cubic perovskite BaRuO3 (space group Pm-3m)
functional: revPBE
remark: doubtful
magnetic moment per atom: 0.33 μB/atom
expt.: saturation moment per atom 0.16 μB (3C cubic perovskite)

Cd3ZnS4 (space group #215), constrained to the Cd3ZnSe4 lattice
functional: DFT (LDA)
bulk modulus K: 37 GPa

Nb2Ru3Ag (space group #166)
functional: PET-OMat-S (machine-learned potential)
elastic stiffness constant C44: 77.45 GPa
ν (Hill average): 0.337
longitudinal wave velocity of the polycrystalline aggregate: 5.577 km/s
polycrystalline transverse sound velocity: 2.762 km/s
elastic Debye temperature θD: 365.3 K

NaNi4Sb12 (space group #204)
functional: PET-OMat-S (machine-learned potential)
ΔHf: -0.16 eV per atom